DFT results

| compound | space group | system | lab value | functional | remark | result |
|---|---|---|---|---|---|---|
| rock-salt YSe | - | -1% biaxial strain parallel to (001) | - | r2SCAN | - | phonon-induced electrical resistivity parallel to the basal plane at 300 K 36.39 μΩ cm; ρph(300 K) along c 47.60 μΩ cm; EPC constant λ 1.178; electronic mean free path ℓ at 300 K 2.912 nm |
| Pd | Fm-3m, no. 225 | (001) plane strained biaxially by +2.25%, remaining dimensions unchanged | unstrained Pd (Fm-3m): resistivity 10.7 μΩ cm (99.9% purity), resistivity 11 μΩ cm (bulk value) | r2SCAN | - | phonon-induced electrical resistivity parallel to the basal plane at 300 K 11.80 μΩ cm; ρph(300 K) along c 12.11 μΩ cm; EPC constant λ 0.447; electronic mean free path ℓ at 300 K 6.702 nm |
| Ti2AlN | P6_3/mmc, no. 194 | under an applied pressure of 10 GPa | Ti2AlN (211 MAX phase, P63/mmc) at ambient pressure: resistivity 34.3 μΩ cm (300 K, sample b, residual resistivity ratio 2.8); Ti2AlN (MAX phase, P63/mmc) at ambient pressure: resistivity 35.002 μΩ cm (polycrystal, conductivity of a pellet) | PBEsol | - | phonon-induced electrical resistivity parallel to the basal plane at 300 K 13.39 μΩ cm; ρph(300 K) along c 19.20 μΩ cm; EPC constant λ 0.245; electronic mean free path ℓ at 300 K 10.12 nm |
| Ru2Rh | P-3m1 | - | - | r2SCAN | - | phonon-induced electrical resistivity parallel to the basal plane at 300 K 7.900 μΩ cm; ρph(300 K) along c 13.83 μΩ cm; EPC constant λ 0.633; electronic mean free path ℓ at 300 K 5.938 nm |
| Rb | Im-3m, no. 229 | +0.8% biaxial strain parallel to (001) | unstrained Rb (bcc, Im-3m): resistivity 13.1 μΩ cm (298 K), resistivity 12.5 μΩ cm (293.15 K) | r2SCAN | doubtful: the k-mesh, or the interpolation on it, may be too coarse | phonon-induced electrical resistivity parallel to the basal plane at 300 K 4.965 μΩ cm; ρph(300 K) along c 4.984 μΩ cm; EPC constant λ 0.097; electronic mean free path ℓ at 300 K 53.48 nm |
| AlNi | R-3m, no. 166 | - | AlNi (CsCl structure, Pm-3m): resistivity 9.8 μΩ cm (298 K) | PBEsol | - | phonon-induced electrical resistivity parallel to the basal plane at 300 K 7.106 μΩ cm; ρph(300 K) along c 3.574 μΩ cm; EPC constant λ 0.192; electronic mean free path ℓ at 300 K 18.52 nm |
| CoRuAl2 | P4/mmm | 1 + 1 superlattice | - | PBEsol | - | phonon-induced electrical resistivity parallel to the basal plane at 300 K 9.906 μΩ cm; ρph(300 K) along c 8.874 μΩ cm; EPC constant λ 0.225; electronic mean free path ℓ at 300 K 12.26 nm |
| TaZr2C2N | P3m1, no. 156 | in the unit cell of HfZr2C2N | - | PBEsol | - | phonon-induced electrical resistivity parallel to the basal plane at 300 K 38.13 μΩ cm; ρph(300 K) along c 42.24 μΩ cm; EPC constant λ 0.872; electronic mean free path ℓ at 300 K 3.323 nm |
| Ta2Si | I4/mcm, no. 140 | - | resistivity 124 μΩ cm (293 K), resistivity 124 μΩ cm (C16) | PBEsol | - | phonon-induced electrical resistivity parallel to the basal plane at 300 K 45.10 μΩ cm; ρph(300 K) along c 27.30 μΩ cm; EPC constant λ 0.370; electronic mean free path ℓ at 300 K 5.305 nm |
| In | I4/mmm, no. 139 | under an applied pressure of 1 GPa | In (I4/mmm) at ambient pressure: resistivity 8.33 μΩ cm (in the basal plane, 298 K), electron–phonon coupling constant 0.805 (inversion of superconducting tunnelling spectra); In (tetragonal, I4/mmm) at ambient pressure: resistivity 8 μΩ cm (single crystal, along c, 298 K) | PBEsol | - | phonon-induced electrical resistivity parallel to the basal plane at 300 K 6.639 μΩ cm; ρph(300 K) along c 7.188 μΩ cm; EPC constant λ 0.847; electronic mean free path ℓ at 300 K 10.43 nm |
| Nb3Sb | Pm-3n, no. 223 | -1.2% uniaxial deformation along [001] | unstrained Nb3Sb (A-15, Pm-3n): electron–phonon coupling constant 0.3 (average over Fermi surface, heat capacity); unstrained Nb3Sb (Pm-3n): resistivity 72 μΩ cm (single crystal, 300 K, four-probe ac), resistivity 70 μΩ cm (single crystal, 295 K, spot-welded leads) | PBEsol | - | phonon-induced electrical resistivity parallel to the basal plane at 300 K 63.79 μΩ cm; ρph(300 K) along c 58.52 μΩ cm; EPC constant λ 0.310; electronic mean free path ℓ at 300 K 6.168 nm |
| ZrMoC2 | P-6m2 | - | - | PBEsol | - | phonon-induced electrical resistivity parallel to the basal plane at 300 K 37.40 μΩ cm; ρph(300 K) along c 19.98 μΩ cm; EPC constant λ 0.312; electronic mean free path ℓ at 300 K 11.41 nm |
| hexagonal close-packed Re | - | under an applied pressure of 2.5 GPa | Re (P63/mmc) at ambient pressure: resistivity 17.5 μΩ cm (single crystal, in the basal plane, 275 K), electron–phonon coupling constant 0.46 (by McMillan's formula); Re (hcp, P63/mmc) at ambient pressure: resistivity 17.63 μΩ cm (single crystal, along c, 300 K) | PBEsol | - | phonon-induced electrical resistivity parallel to the basal plane at 300 K 13.71 μΩ cm; ρph(300 K) along c 9.669 μΩ cm; EPC constant λ 0.659; electronic mean free path ℓ at 300 K 5.673 nm |
| Ag2In | R-3m | - | - | PBEsol | - | phonon-induced electrical resistivity parallel to the basal plane at 300 K 6.066 μΩ cm; ρph(300 K) along c 6.686 μΩ cm; EPC constant λ 0.384; electronic mean free path ℓ at 300 K 14.67 nm |
| HfNb3N4 | P-6m2, no. 187 | in the unit cell of HfZr3N4 | - | PBEsol | doubtful | phonon-induced electrical resistivity parallel to the basal plane at 300 K 52.03 μΩ cm; ρph(300 K) along c 221.5 μΩ cm; EPC constant λ 0.679; electronic mean free path ℓ at 300 K 3.465 nm |
| Pt2In3 | P-3m1, no. 164 | - | - | PBEsol | - | phonon-induced electrical resistivity parallel to the basal plane at 300 K 8.358 μΩ cm; ρph(300 K) along c 15.22 μΩ cm; EPC constant λ 0.221; electronic mean free path ℓ at 300 K 19.17 nm |
| IrO2 | P42/mnm | +2.4% biaxial strain in the (001) plane | unstrained IrO2 (rutile, P42/mnm): resistivity 28 μΩ cm (single crystal, in the basal plane, 300 K, resistivity), resistivity 49 μΩ cm (single crystal, along c, 300 K, resistivity) | r2SCAN | - | phonon-induced electrical resistivity parallel to the basal plane at 300 K 8.764 μΩ cm; ρph(300 K) along c 15.75 μΩ cm; EPC constant λ 0.181; electronic mean free path ℓ at 300 K 12.97 nm |
| Nb2CSn MAX phase | P6_3/mmc, no. 194 | - | resistivity 57.7 μΩ cm (211 MAX phase, 300 K), resistivity 58 μΩ cm (300 K) | PBEsol | - | phonon-induced electrical resistivity parallel to the basal plane at 300 K 12.18 μΩ cm; ρph(300 K) along c 25.60 μΩ cm; EPC constant λ 0.404; electronic mean free path ℓ at 300 K 7.807 nm |
| TaGeSi | I4mm, no. 107 | - | TaGeSi (P6222): resistivity 60 μΩ cm (298 K) | r2SCAN | - | phonon-induced electrical resistivity parallel to the basal plane at 300 K 9.149 μΩ cm; ρph(300 K) along c 12.69 μΩ cm; EPC constant λ 0.291; electronic mean free path ℓ at 300 K 13.68 nm |
| AlB2-type ZrB2 | - | - | resistivity 9.2 μΩ cm (298 K), resistivity 10 μΩ cm (AlB2-type hexagonal, ceramic, 300 K, four-probe ac resistivity) | r2SCAN | - | phonon-induced electrical resistivity parallel to the basal plane at 300 K 4.863 μΩ cm; ρph(300 K) along c 5.940 μΩ cm; EPC constant λ 0.127; electronic mean free path ℓ at 300 K 47.20 nm |
| C15 HfW2 | Fd-3m, no. 227 | under uniaxial strain of +1% in the [111] direction, other dimensions fixed | - | PBEsol | - | phonon-induced electrical resistivity parallel to the basal plane at 300 K 11.29 μΩ cm; ρph(300 K) along c 11.39 μΩ cm; EPC constant λ 0.211; electronic mean free path ℓ at 300 K 15.05 nm |
| nickeline (NiAs) | - | +1% biaxial strain parallel to (0001) | unstrained NiAs (P63/mmc): resistivity 34 μΩ cm (powder, 300 K, four-lead); unstrained NiAs (niccolite, P63/mmc): resistivity 200 μΩ cm (natural mineral sample) | PBEsol | - | phonon-induced electrical resistivity parallel to the basal plane at 300 K 17.52 μΩ cm; ρph(300 K) along c 19.38 μΩ cm; EPC constant λ 0.601; electronic mean free path ℓ at 300 K 4.960 nm |
| TaVN | P3m1 | on the lattice of TaVC | - | r2SCAN | - | phonon-induced electrical resistivity parallel to the basal plane at 300 K 22.38 μΩ cm; ρph(300 K) along c 18.13 μΩ cm; EPC constant λ 0.484; electronic mean free path ℓ at 300 K 4.963 nm |
| Ta | Im-3m, no. 229 | +1.5% biaxial strain parallel to (001) | unstrained Ta (Im-3m): resistivity 12.5 μΩ cm, electron–phonon coupling constant 0.67 (by McMillan's formula, inverted McMillan formula from Tc and the Debye temperature) | PBEsol | doubtful | phonon-induced electrical resistivity parallel to the basal plane at 300 K 13.73 μΩ cm; EPC constant λ 0.974 |